monoclinic B5P2AsBi2 (space group C2, monoclinic) by PBEsol -> average ε∞ 12.77, n∞ (orientational average) 3.573
tetragonal NaCuC2 (space group P4/mmm, tetragonal), uniaxial strain ∥ [100]: -0.5% by PBEsol (remark: doubtful) -> average ε∞ 4.904, n∞ (orientational average) 2.215
hexagonal YTlSSe (space group P-6m2, hexagonal), uniaxial strain ∥ [0001]: -2.4% by N12 -> average ε∞ 7.470, n∞ (orientational average) 2.733, linear birefringence (e-ray index minus o-ray index) 0.086
monoclinic Ga2SeTe2 (space group Cc, monoclinic) by r²SCAN -> average ε∞ 7.975, n∞ (orientational average) 2.824
orthorhombic Ba2As2O7 (space group Imma, orthorhombic) by r2SCAN+D3(BJ) (remark: doubtful) -> average ε∞ 4.645, n∞ (orientational average) 2.155
rhombohedral LaRhF6 (space group R-3, rhombohedral) by PBEsol -> average ε∞ 2.787, n∞ (orientational average) 1.669
hexagonal CsSnCO3F (space group P-6m2, hexagonal) by EV93 -> average ε∞ 3.525, n∞ (orientational average) 1.877, linear birefringence (e-ray index minus o-ray index) -0.139
Na4PdPtSe4 (space group Cm) by r²SCAN -> average ε∞ 6.977, n∞ (orientational average) 2.641
tetragonal K2SrTa2O7 (space group I4/mmm, tetragonal) by AK13 -> average ε∞ 3.678, n∞ (orientational average) 1.918, linear birefringence (e-ray index minus o-ray index) -0.128
orthorhombic AlNbO4 (space group Cmmm, orthorhombic) by SG4 -> average ε∞ 5.174, n∞ (orientational average) 2.275
orthorhombic Tl2SBr3Cl3 (space group Fmm2, orthorhombic) by PBEsol -> average ε∞ 6.117, n∞ (orientational average) 2.473
orthorhombic Mg3SeS2 (space group Cmcm, orthorhombic) by HLE16 -> average ε∞ 4.821, n∞ (orientational average) 2.196
trigonal MgZn5O6 (space group P3m1, trigonal) by PBEsol (remark: doubtful) -> average ε∞ 4.685, n∞ (orientational average) 2.164
hexagonal Lu2TeSeH2 (space group P-6m2, hexagonal), SL with (m, n) = (2, 2) by r²SCAN -> average ε∞ 9.145, n∞ (orientational average) 3.024
monoclinic BeInAlSe2S2 (space group C2, monoclinic) by PBEsol -> average ε∞ 6.428, n∞ (orientational average) 2.535
monoclinic Sc4Se4TeS (space group C2/m, monoclinic) by r²SCAN (remark: doubtful) -> average ε∞ 9.005, n∞ (orientational average) 3.001
orthorhombic KRb3Sr4Bi2As2 (space group Imm2, orthorhombic) by PBEsol (remark: doubtful) -> average ε∞ 6.699, n∞ (orientational average) 2.588
rutile GeO2 (space group P42/mnm) by PBEsol -> average ε∞ 4.466, n∞ (orientational average) 2.113, linear birefringence (e-ray index minus o-ray index) 0.072; vs measured: electronic permittivity 4.1 (in the basal plane), refractive index 2.016 (crystalline, 6-coordinated Ge, at 589 nm, mean over crystal directions if anisotropic); GeO2 (hexagonal, P3121): size of the birefringence 0.04
tetragonal Sr2AlO3H (space group I4mm, tetragonal) by r2SCAN+D3(BJ) -> average ε∞ 3.542, n∞ (orientational average) 1.882, linear birefringence (e-ray index minus o-ray index) 0.021
monoclinic Ag2Al2S3Te (space group C2, monoclinic) by r²SCAN -> average ε∞ 5.887, n∞ (orientational average) 2.426
rhombohedral K4ZnBi2 (space group R-3m, rhombohedral) by r²SCAN (remark: doubtful) -> average ε∞ 5.368, n∞ (orientational average) 2.317
hexagonal RbBeAs (space group P-6m2, hexagonal) by PBEsol (remark: doubtful) -> average ε∞ 7.135, n∞ (orientational average) 2.671
monoclinic Pb2Cd2SeTe3 (space group Pm, monoclinic) by r²SCAN (remark: doubtful) -> average ε∞ 9.553, n∞ (orientational average) 3.091
orthorhombic SrO3 (space group Aea2, orthorhombic) by BLYP -> average ε∞ 2.985, n∞ (orientational average) 1.728